In2Al3As5 (I-4m2), at p = 4 GPa
functional: HSE
remark: without LO-TO splitting
highest-frequency Γ mode without LO–TO splitting: 397 cm^-1

WRu2Co (P4/mmm)
functional: GGA-PBEsol
remark: without LO-TO splitting
highest-frequency Γ mode without LO–TO splitting: 215 cm^-1

HfTiTe4 (P2/m), at 1.5 GPa
functional: HSE06+D3(BJ)
remark: without LO-TO splitting
highest-frequency Γ mode without LO–TO splitting: 284 cm^-1

Co4Pt (Immm), in the Co4Ni lattice
functional: GGA-PBEsol
remark: without LO-TO splitting
highest-frequency Γ mode without LO–TO splitting: 320 cm^-1

Cu2Ga (P-3m1)
functional: HSE
remark: without LO-TO splitting
highest-frequency Γ mode without LO–TO splitting: 205 cm^-1

TlCdRhF6 (P312)
functional: HSE
remark: without LO-TO splitting
highest-frequency Γ mode without LO–TO splitting: 519 cm^-1

NiPt2Au9 (C2/m), +1.5% equibiaxial strain in (001)
functional: GGA-PBEsol
remark: without LO-TO splitting
highest-frequency Γ mode without LO–TO splitting: 191 cm^-1

SiGe (P63mc)
functional: PBE0-1/3
remark: without LO-TO splitting
highest-frequency Γ mode without LO–TO splitting: 432 cm^-1
experiment: Si0.5Ge0.5 (diamond-type random alloy, Fd-3m): highest zone-centre phonon 490 cm⁻¹ (film, 300 K, Raman scattering)